DFT results

tetragonal LaRuGe (lanthanum ruthenium germanide) (space group P4/nmm, #129) was studied in r2SCAN, where its bulk modulus equals 73 GPa.
Within r2SCAN+D3(BJ), monoclinic KCsCAs2 (space group C2/m, #12) (4:4 superlattice) (remark: doubtful) is found to have a hole mass (harmonic mean over directions) of 1.148 m_e.
orthorhombic intermetallic Au2Ga (space group Pnma, #62) was studied in HSE06, where its volume equals 17.2 Å³/atom. In the lab, Au2Ga (Cmc21) shows a volume of 16.81 Å³/atom (diffraction).
Within PET-OMAD-S+D3(BJ) (machine-learned potential), orthorhombic HgGeSe (space group Pmmn, #59) is found to have a highest zone-centre vibration of the computed cell of 191.5 cm⁻¹.